Calculated properties

crystal, symmetry, theory, remark, calculated VBM–CBM gap [eV], expt.
CuAlSi2As4, I-4, DD-r2SCANH with spin-orbit coupling, -, 1.36, -
rhombohedral Cs₂Na₂BeP₂, R3̄m, r²SCAN, -, 1.29, -
monoclinic ThMn₄As₄, P2/m, HSE, -, 0.19, -
τ-zirconium hydrogen phosphate, -, r²SCAN, -, 5.22, -
cubic CsVN₂, Fd3̄m, HSE, -, 1.26, -
orthorhombic KBaP, Pnma, HSE, -, 1.65, -
orthorhombic Sr₂SnS₄, Ama2, DD-RSH-CAM with spin-orbit coupling, -, 4.28, -
rhombohedral Li₃Al₂Nb₃O₁₂, R3̄, HSE, -, 4.17, -
trigonal CaAlTeBr₃, P3m1, r²SCAN, -, 3.12, -
SnWO4, Pc, HSE, -, 3.34, "SnWO4 (β, P213): optical gap = 2.91 eV (powder, microcubes)"
orthorhombic CaPtGe, Pnma, r²SCAN, -, 0.00, -
SrBi2O4, R-3m, HSE, -, 3.19, -
LiLuTe6, Pm-3m, r2SCAN+rVV10, -, 0.00, -
orthorhombic CsYBeSe₃, Cmcm, HSE, -, 2.93, -
Bi2GeO5, Cmc21, HSE, -, 3.76, "Bi2GeO5 (orthorhombic, Cmc21): optical gap = 3.35 eV (powder, nanostructure, from absorption edge near 370 nm, nanosheet microflowers, UV-vis diffuse reflectance)"
tetragonal zinc silicate, I4̄, r²SCAN, -, 3.14, "Zn2SiO4 (willemite, R-3): band gap = 5.4 eV"
cubic thorium(IV) phosphide, I4̄3d, HSE, -, 0.64, band gap = 0.44 eV (experimental value quoted from Schoenes et al.)
tetragonal Zn₂GaSbN₄, I4̄, HSE, -, 1.79, -
CsBiS2, R-3m, HSE, -, 1.96, "CsBiS2 (β, CsSbS2 type, P21/c): band gap = 1.43 eV"
NaCu2SbS4, I-42m, HSE, -, 1.39, -
Zr2NbMoCl2, P4mm, vdW-DF3-opt2, -, 0.00, -
tetragonal cadmium tetraiodomercurate, P4̄m2, HSE, -, 2.44, -
orthorhombic LiRuPtGe, Pnma, GGA-PBEsol, -, 0.00, -
monoclinic Ge(TeO₃)₂, P2₁, HSE, -, 4.51, -
tetragonal cesium silver bismuth bromide, I4/m, r2SCAN+rVV10, -, 1.69, "band gap = 1.97 eV (tetragonal double perovskite, 25 K, optical absorption)"
monoclinic NaSmGeS₄, P2₁, r²SCAN, 4f levels left out, 2.81, -
AgReO4, Cmcm, r²SCAN, -, 2.61, -
cubic Rb₂TlSbSe₃, P2₁3, HSE, -, 2.48, -
tetragonal Ru₄SnB₂, I4/mcm, r²SCAN, -, 0.00, -
Mg2SnAs2, P-3m1, HSE, -, 0.37, -
Ca2HgAs2, Cmc21, r2SCAN+rVV10, -, 0.64, -
tetragonal calcium hydride iodide, P4/nmm, HSE, -, 4.12, -